Within PBE, Y₃ScO₆ (R3̄) is found to have a volume per atom of 14.4 Å³/atom.
In₃Ga₂AlP₆ (Cm) was studied in PET-MAD-S 1.6+D3(BJ) (machine-learned potential), where its incompressibility equals 73 GPa.
Within MACE-MPA-0 (machine-learned potential), Fe3Ni3AsP2 (Pm) (remark: without LO-TO splitting) is found to have a top zone-centre optical mode of 371 cm^-1.
Within PBE, LuAl₃O₆ (R3) (uniaxially strained by +1.6% along [11̄00]) is found to have an effective mass of electrons of 0.37 m0.
Sn₅SiGe₆ (P3m1) ((112̄0) plane strained biaxially by -3%, remaining dimensions unchanged) was studied in PBE, where its calculated bandgap equals 0.00 eV.
Within revPBE, HfNbV₂O₈ (P2/m) is found to have a net spin moment of 0.25 μ_B/atom.
Within PBEsol0, Ta₂O₅ (Cmmm) (relaxed from Cmmm) is found to have a calculated minimum direct energy gap of 4.870 eV. In experiments on Ta2O5 (Amm2), the band gap is 4.0 eV (powder, diffuse reflectance).
AlB4N5 (R3m) (+2% biaxial strain in the (10-10) plane) was studied in PBE, where its mh* (harmonic average over directions) equals 0.962 m0.